DFT results

DFT-HSE06 run on α-cristobalite SiO2 (P41212), -1% biaxial strain in the (100) plane finished: cell volume per atom = 14.9 Å3/atom; vs lab value: unstrained SiO2 (P41212): volume 14.40 Å³/atom (338 K, diffraction)
DFT-PBEsol run on WMn2Pt (P4/mmm), -0.8% uniaxial deformation along [110] finished: unit-cell edge length a = 3.783 Å, lattice parameter c = 3.601 Å, mass density = 15.76 g/cm³, mean nearest-neighbour (NN) spacing = 2.611 Å, shortest Mn nearest-neighbour distance = 2.611 Å, longest Mn bond length in the first coordination shell = 2.685 Å